[SCAN+rVV10] WAlInO6 (space group P-31c), (0001)-plane biaxial strain: +1%: calculated band gap = 2.93 eV
[DFT-HSE06] LiTi2As3 (space group P-4m2): lowest optical phonon at the zone centre (negative if imaginary) = 87.46 cm⁻¹
[DFT-r2SCAN] SnAg5 (space group R32): density of states within about 0.2 eV of the Fermi level = 0.273 states/eV per atom, Drude plasma energy (mean over directions) = 6.277 eV, Drude plasma energy (in the basal plane) = 6.205 eV, Drude plasma energy (along c) = 6.419 eV, resistivity times mean free path, ρλ (mean over directions) = 13.13 10⁻¹⁶ Ω m², resistivity times mean free path, ρλ (in the basal plane) = 13.04 10⁻¹⁶ Ω m²
[DFT-PBEsol] In4NAs2P (space group R3m): volume = 24.1 Å³ per atom
[PET-OMat-S (machine-learned potential)] SrCaRu2P2 (space group Imma) (remark: doubtful: the cell and its end members may not have kept one structure): energy of mixing from SrRuP and CaRuP in the P4/nmm structure = -3.469 meV/atom
[mBEEF] chalcopyrite AlCuS2, +2% strain applied along the [001] axis: volume = 18.6 Å³ per atom [experiment: unstrained AlCuS2 (I-42d): volume = 18.57 Å³/atom (diffraction)]
[DFT-PBEsol] PbCdMgSiPAs3 (space group P1): volume = 25.5 Å³ per atom
[DFT-HSE06] NbYO4 (space group P2/c), 2.5 GPa: calculated band gap = 4.99 eV [experiment: NbYO4 (C2/c): optical gap = 4.4 eV (at an unstated temperature, from Tauc plots of transmittance, on a single crystal)]
[DFT-r2SCAN] AgSrSi (space group I-4m2): resistivity times mean free path, ρλ (along c) = 24.52 10⁻¹⁶ Ω m²
[DFT-PBEsol] CuAu-ordered AlGaN2 (space group P-4m2), 2.5 GPa: volume = 10.8 Å³ per atom
[DFT-HSE06] PtTa (space group Cmcm), (010)-plane biaxial strain: -3%: lowest optical phonon at the zone centre (negative if imaginary) = 96.42 cm⁻¹
[DFT-PBEsol] In2Al2PAsSb2 (space group Cm) (remark: without LO-TO splitting): highest zone-center phonon frequency = 348 cm⁻¹
[DFT-PBEsol] Pb4S2SeTe (space group Cm) (remark: doubtful): mean electron effective mass = 0.12 electron masses
[r2SCAN+SOC] LaLi2S3 (space group P-3m1): volume = 21.0 Å³ per atom
[DFT-r2SCAN] CaSrS2O8 (space group R-3): volume = 12.9 Å³ per atom
[PET-OMat-S+D3(BJ) (machine-learned potential)] Sc2SbAsO6 (space group R3m), (10-10)-plane biaxial strain: +1.6% (remark: without LO-TO splitting): highest zone-center phonon frequency = 732 cm⁻¹